Simulation summary

Hf2InTe4 (P2/m), +2% uniaxial strain along [010] by r2SCAN meta-GGA → N(E) within ~0.2 eV of EF 0.407 states/eV per atom, ΔE vs. the undeformed cell 2.644 meV/atom, uniaxial tensile stress (negative in compression) 1.188 GPa
Si2H4O2SSe (Pc, monoclinic) by rVV10 → mh* (harmonic average over directions) 4.473 m_0
Zn3S2Se (P63mc, hexagonal) by evGW0@r2SCAN → calculated energy band gap 3.23 eV
Pt2AuCu2Pd3 (C2/m, monoclinic), +3.6% uniaxial strain along [010] by r2SCAN meta-GGA → longest Pd–neighbour distance in the first coordination sphere 2.782 Å, mean transverse strain ε_trans -1.310 %
PtAu2AgIn2 (R3m, rhombohedral), at 3 GPa by HSE06 hybrid DFT → atomic volume 20.8 Å³/atom
Ba4Mg8SnBiAs6 (I-42m) by r2SCAN meta-GGA → formation energy per atom -0.75 eV/atom
Cs2SnCl5Br (I4mm, tetragonal), on the lattice of Cs2GeCl5Br by r2SCAN meta-GGA → bulk modulus 16 GPa
TlAgMnSnCl6 (R3, rhombohedral), on the lattice of TlAgMnSnBr6 by HSE06 hybrid DFT → calculated energy band gap 3.90 eV
WCu5 (Amm2) by PET-OMat-S (machine-learned potential) → G_VRH 46.00 GPa, Young's modulus E in the Hill approximation 125.9 GPa, Poisson's ratio (Voigt–Reuss–Hill average) 0.369, polycrystalline longitudinal sound velocity 4.500 km/s, polycrystalline transverse sound velocity 2.051 km/s, Debye characteristic temperature from elastic data 295.1 K
Hf2ZrS5Se (P3m1) by HSE06+D3(BJ) → calculated minimum direct energy gap 1.911 eV, median optical transition energy 5.454 eV
VMn3Se6 (R-3, rhombohedral) by r2SCAN meta-GGA → crystal density 5.473 g/cm3, ⟨dNN⟩ 2.553 Å, unit-cell edge length a 6.442 Å, cell length c 17.46 Å, Mn-site bond length averaged over the 6 nearest neighbours 2.592 Å
Mn2CrGeS6 (R3) by PBEsol+DMFT → largest lasting magnetic moment of any d shell in the paramagnetic regime 2.911 μB, largest instantaneous d-shell magnetic moment 3.193 μB
Mn2Ru5Co (P3m1) by GGA-PBEsol → N(E) within ~0.2 eV of EF 1.045 states/eV per atom, electron spin polarization in an energy window around EF 3.62 %, largest local magnetic moment (spin contribution) 0.597 μB
Fe3Ni5 (P4/mmm) by GGA-PBEsol → net magnetic moment μ 1.32 Bohr magnetons per atom
Al2Se3 (Pna21, orthorhombic), +1.6% uniaxial strain along [100] by GGA-PBEsol → mh* (harmonic average over directions) 0.305 m_0, ΔE vs. the undeformed cell 1.522 meV/atom, uniaxial tensile stress (negative in compression) 1.452 GPa
InGaO3 (Cmc21, orthorhombic), -1% biaxial strain in the (010) plane by HSE06+D3 → calculated minimum direct energy gap 3.641 eV, ΔE vs. the undeformed cell 2.254 meV/atom, average in-plane normal stress (+ tensile, − compressive) -2.793 GPa; vs experimental value: unstrained InGaO3 (β-Ga2O3 type, C2/m): band gap 3.3 eV (approximate)
MgZrCoIn (F-43m, cubic), on the lattice of MgZrIrIn by r2SCAN+rVV10 (remark: doubtful) → net magnetic moment μ 0.00 Bohr magnetons per atom
YPt2B2C (I4/mmm, tetragonal), -2% uniaxial strain along [001] by r2SCAN meta-GGA → mean transverse strain ε_trans 0.583 %
Ti5MoCo4 (P4/mmm, tetragonal), +1.5% biaxial strain in the (001) plane by GGA-PBEsol → N(E) within ~0.2 eV of EF 1.022 states/eV per atom, ΔE vs. the undeformed cell 5.734 meV/atom, average in-plane normal stress (+ tensile, − compressive) 5.063 GPa
Y3In3Si (Imm2, orthorhombic) by PET-OMat-S (machine-learned potential) → bulk modulus 57 GPa
CdS (R3m, rhombohedral), +3% uniaxial strain along [1-100] by Stillinger-Weber (force field) → atomic volume 25.3 Å³/atom; vs experimental value: unstrained CdS (F-43m): volume 24.81 Å³/atom (diffraction)
CdTiO3 (Pna21) by DFT-LDA → atomic volume 10.7 Å³/atom; vs experimental value: volume 11.03 Å³/atom (diffraction)
BaPb2Te3 (P-3m1, trigonal) by HSE06 hybrid DFT → crystal density 6.899 g/cm3, ⟨dNN⟩ 3.320 Å, unit-cell edge length a 4.732 Å, cell length c 11.60 Å, Ba-site bond length averaged over the 6 nearest neighbours 3.463 Å
stishovite (SiO2) by r2SCAN-L → atomic volume 7.8 Å³/atom; vs experimental value: volume 7.75 Å³/atom (diffraction)
CsAgCdS2 (I-4m2, tetragonal) by mTASK (remark: doubtful) → mh* (harmonic average over directions) 1.083 m_0
Rb2CuNiCl6 (P-3m1, trigonal), -1% biaxial strain in the (0001) plane by GGA-PBEsol (remark: doubtful) → atomic volume 23.2 Å³/atom
Hf5Sb4 (P63/mcm, hexagonal) by GGA-PBEsol → bulk modulus 122 GPa
PtTi (P213), on the lattice of PtAl by PET-OMat-S (machine-learned potential) → polycrystalline longitudinal sound velocity 4.622 km/s, polycrystalline transverse sound velocity 1.355 km/s, Debye characteristic temperature from elastic data 187.2 K
MgAgZn2Te4 (Ama2, orthorhombic) by HSEsol → calculated energy band gap 0.00 eV
CaSnN2 (Pmmn, orthorhombic) by HLE17 → effective mass of electrons 0.25 m_0
Mg2Ti2Ir2InAl (P-4m2, tetragonal), +1% biaxial strain in the (001) plane, other dimensions held by r2SCAN meta-GGA → calculated minimum direct energy gap 1.105 eV
Li2CrI4 (C2/m, monoclinic) by HSE06 hybrid DFT → formation energy per atom -1.16 eV/atom